formula & symmetry & system & experiment & method & volume [Å³/atom] \\
\hline
Cr$_{3}$ReO$_{7}$F & Amm2, #38 & - & - & r2SCAN meta-GGA & 10.2 \\
CaCdSb2 & P21/m & - & - & r2SCAN+rVV10 & 27.2 \\
Be$_{3}$Al$_{2}$Si$_{5}$C$_{8}$ & P3m1, #156 & treated as non-magnetic & - & r2SCAN meta-GGA & 9.6 \\
cobalt chromium fluoride (Co$_{3}$Cr$_{2}$F$_{15}$) & C2/c, #15 & - & - & r2SCAN+U & 11.8 \\
LiInSi$_{2}$N$_{4}$ & Pc, #7 & - & - & r2SCAN meta-GGA & 10.8 \\
aluminum chromium oxide (Al$_{3}$CrO$_{6}$) & R$\bar{3}$, #148 & - & - & r2SCAN+U & 8.8 \\
Mn$_{2}$OF$_{3}$ & Cmcm, #63 & - & - & r2SCAN+U & 11.9 \\
Li2La2Ti3O10 & I4/mmm & - & - & r2SCAN meta-GGA & 11.5 \\
manganese gallium arsenide (MnGaAs$_{2}$) & I$\bar{4}$2d, #122 & - & - & r2SCAN meta-GGA & 23.1 \\
rubidium lithium copper oxide (Rb$_{2}$LiCuO$_{2}$) & I4/mmm, #139 & - & - & r2SCAN meta-GGA & 20.7 \\
LuBiSe3 & C2/m & - & - & r2SCAN+rVV10 & 28.8 \\
Mo$_{2}$Co$_{3}$Si Laves phase & - & - & - & r2SCAN meta-GGA & 11.9 \\
LaCrOSe$_{2}$ & Pnma, #62 & - & - & r2SCAN meta-GGA & 19.5 \\
lanthanum bismuth selenide (LaBiSe$_{3}$) & Pnma, #62 & - & - & DFT (PBE) & 28.9 \\
YRhIn & P-62m & - & - & r2SCAN meta-GGA & 21.1 \\
Na2CoP2O7 & P-1 & - & - & r2SCAN meta-GGA & 11.5 \\
InSiTe$_{3}$ & R$\bar{3}$, #148 & - & - & DFT (PBE) & 34.6 \\
bismuth cobalt oxide (BiCo$_{3}$O$_{6}$) & Cmcm, #63 & treated as non-magnetic & - & r2SCAN+rVV10 & 11.2 \\
ordered ZrMoI$_{2.5}$Cl$_{4.5}$ & P1, #1 & - & - & r2SCAN+U & 38.6 \\
thallium indium telluride (Tl$_{5}$InTe$_{4}$) & P$\bar{1}$, #2 & - & - & r2SCAN+rVV10 & 34.8 \\
rubidium chromium manganese phosphide (Rb$_{3}$CrMn$_{2}$P$_{3}$) & C2/m, #12 & - & - & r2SCAN+rVV10 & 24.0 \\
Zr2Al4C5 & R-3m & - & Zr2Al4C5 (R3m): volume = 11.86 Å³/atom (diffraction) & r2SCAN meta-GGA & 12.0 \\
cesium iodide (CsI$_{4}$) & I4/mmm, #139 & - & - & r2SCAN+rVV10 & 51.4 \\
AgPb2Au3S4 & P-1 & - & - & optB86b-vdW & 24.1 \\
CsScSe2 & R-3m & - & - & r2SCAN+rVV10 & 28.7 \\
niobium sulfide (Nb$_{3}$S$_{5}$) & P1, #1 & - & - & DFT (PBE) & 18.5 \\
ZnAlSbTe & Pmn2$_{1}$, #31 & - & - & r2SCAN+rVV10 & 28.7 \\
potassium nickel telluride (KNi$_{2}$Te$_{2}$) & I4/mmm, #139 & treated as non-magnetic & - & r2SCAN+rVV10 & 23.3 \\
titanium iron antimonide (Ti$_{6}$FeSb$_{2}$) & P$\bar{6}$2m, #189 & - & - & DFT (PBE) & 17.5 \\
Mn(AsF$_{6}$)$_{2}$ (manganese(II) hexafluoroarsenate) & R$\bar{3}$, #148 & - & - & r2SCAN+U & 13.1 \\
Sr2Pd4H & F-43m & - & - & r2SCAN meta-GGA & 18.3 \\
Li2GaAlS4 & I-4 & - & - & DFT (PBE) & 20.3 \\